Crystal; Symmetry; Case; Method; Remark; Result; experiment
tetragonal BiTeO; I4/mmm, no. 139; on the lattice of BiSeO; HSE06; doubtful; calculated smallest direct gap 0.970 eV; -
orthorhombic Mo3Ge2Si4; C222, no. 21; -; OFR2; doubtful: it includes the strain energy of another functional's geometry; formation energy -0.29 eV/atom; -
Cd4HgSeTe4; R3m; -; HSE06; -; calculated band gap 0.77 eV; -
YRu2AsSi; I4mm; -; HSE06; -; density of states within about 0.2 eV of the Fermi level 0.279 states/eV per atom; -
tetragonal AgAl; I41/amd, no. 141; -; rVV10; -; density of states within about 0.2 eV of the Fermi level 0.365 states/eV per atom; -
rhombohedral Ag3TiF7; R3m, no. 160; +2% uniaxial strain along [11-20]; HSE06; -; calculated smallest direct gap 3.447 eV; -
tetragonal Sr4GeS5; I4, no. 79; -; optB88-vdW; -; lowest optical phonon at the zone centre (negative if imaginary) 58.95 cm⁻¹; -
AlB2-type niobium diboride; -; -; LDA; -; density of states within about 0.4 eV of the Fermi level 0.351 states/eV per atom; -
tetragonal RhPt2Pd; P4/mmm, no. 123; -; r2SCAN-L; -; volume 15.2 Å³/atom; -
BC8 silicon; -; -; PET-MAD-S 1.6 (machine-learned potential); "metallic, and in good metals electrons carry most of the heat; the lattice part leaves out scattering by electrons, so may be too high"; "mean lattice thermal conductivity at 300 K 37.24 W/(m K); mean lattice thermal conductivity at 300 K with a single isotope of each element 38.48 W/(m K)"; thermal conductivity 20 W/(m K) (polycrystal, 300 K, measured total)
rhombohedral NaAgN2O6; R-3, no. 148; -; DD-r2SCANH; -; calculated band gap 6.07 eV; -
KAgRbIrH6; F-43m; -; LDA; doubtful; hole mass (harmonic mean over directions) 0.679 m_e; -
orthorhombic GaAl2As3; Imm2, no. 44; -; PBEsol; -; volume 23.0 Å³/atom; -
trigonal Ta3Ge2Sn; P3m1, no. 156; -; r2SCAN+SOC; -; formation energy 0.45 eV/atom; -
Ti2NbV2Fe; C2/m; -; r2SCAN; -; volume 15.0 Å³/atom; -
monoclinic Sr2ZnSi3; Cm, no. 8; -; PBEsol; -; mean distance from the Si site to its first shell of neighbours 2.828 Å; -
rhombohedral ordered Sn0.25Si0.25Ge0.5; R3m, no. 160; -; AM05; -; volume 25.3 Å³/atom; -
Sc2HfCu; P4/mmm; -0.5% uniaxial strain along [001]; BEEF-vdW; -; lowest optical phonon at the zone centre (negative if imaginary) 102.8 cm⁻¹; -
trigonal BaV2PdO8; P-3, no. 147; -; TASK; -; calculated smallest direct gap 2.264 eV; -
trigonal PbHgSe2; P3m1, no. 156; -; HSE06; -; calculated band gap 0.83 eV; -
tetragonal HfV2N; P4/nmm, no. 129; -; r2SCAN; -; "lattice constant a 3.172 Å; lattice constant c 10.13 Å; density 9.592 g/cm³; mean distance to the nearest neighbour 2.217 Å"; -
orthorhombic ScIn2N3; Cmc21, no. 36; -; DD-r2SCANH; -; calculated band gap 2.07 eV; -
rhombohedral KAsTe2; R3m, no. 160; -; PBEsol; -; "elastic constant C13 20.34 GPa; elastic constant C33 56.12 GPa; elastic constant C44 18.03 GPa; Poisson's ratio (Hill average) 0.267; longitudinal speed of sound in a polycrystal 3.416 km/s; transverse speed of sound in a polycrystal 1.926 km/s"; -
tetragonal YScCu; P4/nmm, no. 129; -; r2SCAN; -; formation energy -0.18 eV/atom; -